{"compound": "Mg3Pt2Al", "space_group": "#227", "system": "neutral magnesium vacancy (V_Mg), 24-atom supercell", "method": "PBEsol", "density of states N(E) averaged over approximately E_F ± 0.4 eV [states/eV per atom]": 0.379}
{"compound": "Ga4Al2P3As3", "space_group": "#8", "system": "neutral gallium vacancy (V_Ga) (site 1 of 4), 36-atom supercell", "method": "PBE", "mean outward relaxation of the nearest neighbours around the defect [Å]": -0.197, "displacement d_max of the most displaced host atom [Å]": 0.226}
{"compound": "Cd4ZnSe4Te", "space_group": "#8", "system": "neutral selenium vacancy (V_Se) (site 4 of 4), 30-atom supercell", "method": "PBE", "mean outward relaxation of the nearest neighbours around the defect [Å]": -0.160, "displacement d_max of the most displaced host atom [Å]": 0.748}
{"compound": "AlB3N2P2", "space_group": "#8", "system": "ultrathin sheet, 2 monolayers", "method": "HSE06@PBE", "calculated band-gap energy [eV]": 2.56}
{"compound": "Al2CS", "space_group": "#160", "method": "PBEsol", "heat of formation [eV/atom]": 0.05}
{"compound": "WSSe", "space_group": "#160", "system": "ultrathin sheet, 2 monolayers", "method": "PBE0@PBE", "calculated band-gap energy [eV]": 2.22, "experimental value": "WSSe (R3m): optical gap = 1.77 eV (film, 1 layer, 295 K, micro-photoluminescence peak)"}
{"compound": "Pt3PdSi4", "space_group": "#11", "method": "PBEsol", "density of states N(E) averaged over approximately E_F ± 0.4 eV [states/eV per atom]": 0.245}
{"compound": "KLaTi2O6", "space_group": "I-42m", "system": "(100) surface, 8.2 Å film", "method": "PBEsol", "surface energy σ [J/m²]": 1.00}